formula  space group  system  functional  remark  result  measured
copper germanium telluride (Cu₂GeTe₃)  Imm2, No. 44  -2.25% uniaxial strain along [001]  hybrid DFT (HSE06)  -  volume 27 A^3/atom  -
GaAl2N3  P-3m1  +1.2% shear strain between [0001] and [1-100]  DFT (r2SCAN)  -  min. optical phonon freq. at Γ (imag. as negative) 156.3 cm-1; Tr(κL)/3 at 300 K 22.00 W m-1 K-1; phonon thermal conductivity perpendicular to the c-axis at 300 K 23.55 W m-1 K-1; c-axis lattice thermal conductivity at 300 K 18.92 W m-1 K-1; κl,avg (300 K, no isotope scattering) 22.15 W m-1 K-1  -
InAu₂Bi  Pm, No. 6  at 8 GPa  DFT (r2SCAN)  -  min. optical phonon freq. at Γ (imag. as negative) 26.26 cm-1  -
Ge₃Si₆C  Cm, No. 8  +3% uniaxial strain along [001]  DFT (PBEsol)  -  min. optical phonon freq. at Γ (imag. as negative) 92.72 cm-1  -
magnesium boronitride (Mg₃BN₃)  P4/mmm, No. 123  +3.6% shear strain between [110] and [001]  DFT (PBEsol)  without LO-TO splitting  top zone-centre optical mode 1740 cm-1  -
Lu2PdAg  P4/mmm  +1% uniaxial strain along [110]  hybrid DFT (HSE06)  -  energy relative to the unstrained structure 0.537 meV atom⁻¹; uniaxial stress σ (positive in tension) 0.934 GPa  -
GaAl₂B₂N₅  Cm, No. 8  -  hybrid DFT (HSE06)  -  calculated bandgap 4.3 eV  -
La3ScO  Pm-3m  -  DFT (PBEsol)  -  volume 26 A^3/atom  -
MgZnCd₂Te₃Se  Cm, No. 8  -  PBEsol+D3(BJ)  -  electron effective mass m* 0.08 m_e  -
V6WSi  Pm-3  -  PET-OMat-S (machine-learned potential)  without LO-TO splitting  top zone-centre optical mode 320 cm-1  -
zirconium(IV) selenide (ZrSe₂)  P6₃mc, No. 186  on the lattice of TiSe2  rVV10  -  min. optical phonon freq. at Γ (imag. as negative) 28.43 cm-1  -
SrPbTe₂  R-3m, No. 166  -  DFT-LDA  doubtful: it includes the strain energy of another functional's geometry  formation energy -1.0 eV/atom  -
Nb₃Zn₂In  P4/mmm, No. 123  -  DFT (r2SCAN)  -  mass density 8.521 g/cc; mean nearest-neighbour distance 2.817 Å; unit-cell parameter a 2.891 Å; lattice parameter c 12.22 Å; average of the 12 shortest interatomic distances from the Nb site 2.889 Å  -
B2 LuZn  -  -  PET-OMAD-S (machine-learned potential)  -  volume 20 A^3/atom  volume 21.27 Å³/atom (diffraction)
KAgF₆  R-3m, No. 166  at 3 GPa  PET-MAD-S 1.6+D3(BJ) (machine-learned potential)  -  volume 13 A^3/atom  -
Ba₂AsCl  R-3m, No. 166  -  DFT (PBEsol)  -  mass density 4.556 g/cc; mean nearest-neighbour distance 3.238 Å; unit-cell parameter a 4.673 Å; lattice parameter c 22.26 Å; average of the 6 shortest interatomic distances from the As site 3.200 Å  -
YCuSn  P63mc  -  hybrid DFT (HSE06)  -  calculated bandgap 0.0 eV  -
HfCuAl₂  C2/m, No. 12  -  WC  -  N(E) within ~0.4 eV of EF 0.379 states/eV per atom  -
Ni₂AuZn  Cmmm, No. 65  -  PET-OMat-S (machine-learned potential)  -  volume 13 A^3/atom  -
Ca₆Se₃TeS₂  C2/m, No. 12  -  PET-OMAD-S (machine-learned potential)  -  bulk elastic modulus 50 GPa  -
SrSnS3  R-3c  -  LDA (VWN)  -  electron effective mass m* 0.50 m_e  -
SrZn2Al2  Fmmm  -  SCAN  -  calculated bandgap 0.0 eV  -
D022 VPd₃  -  -1% biaxial strain in the (001) plane  DFT (r2SCAN)  without LO-TO splitting  top zone-centre optical mode 223 cm-1  -
CrCo₅  P-62m, No. 189  -  DFT (PBEsol)  doubtful  mass density 9.374 g/cc; mean nearest-neighbour distance 2.414 Å; unit-cell parameter a 4.258 Å; lattice parameter c 3.911 Å; average of the 12 shortest interatomic distances from the Co site 2.436 Å  -
hexagonal Ni₃Sn  -  +2.4% uniaxial strain along [1-100]  hybrid DFT (HSE06)  -  volume 13 A^3/atom  unstrained Ni3Sn (P63/mmc): volume 12.89 Å³/atom (diffraction)
Zr₅Cr  Cmmm, No. 65  -  hybrid DFT (HSE06)  -  N(E) within ~0.2 eV of EF 0.753 states/eV per atom; spin polarisation in the vicinity of the Fermi level -11.13 %; maximum site-projected spin moment 3.842 μ_B  -
In₃GaSb₄  I-42m, No. 121  -  PET-OMAD-S (machine-learned potential)  -  bulk elastic modulus 43 GPa  -
CaLaAuCu  Amm2, No. 38  -  SevenNet-0 (machine-learned potential)  without LO-TO splitting  top zone-centre optical mode 151 cm-1  -
Ta₂Li  P2₁/m, No. 11  -  rev-vdW-DF2  -  calculated bandgap 0.0 eV  -
Zr₂TaRh  P4/mmm, No. 123  on the lattice of Ti2TaRh  hybrid DFT (HSE06)  -  calculated bandgap 0.0 eV  -
Ti₆PtAs₂  P-62m, No. 189  -  PET-OMat-S (machine-learned potential)  -  Voigt–Reuss–Hill shear modulus 55.73 GPa; VRH Young's modulus 147.2 GPa; C11 216.2 GPa; C12 105.8 GPa; C13 106.9 GPa; C33 168.2 GPa  -
Pd₄NiAu  P4/mmm, No. 123  -  hybrid DFT (HSE06)  -  formation energy -0.2 eV/atom  -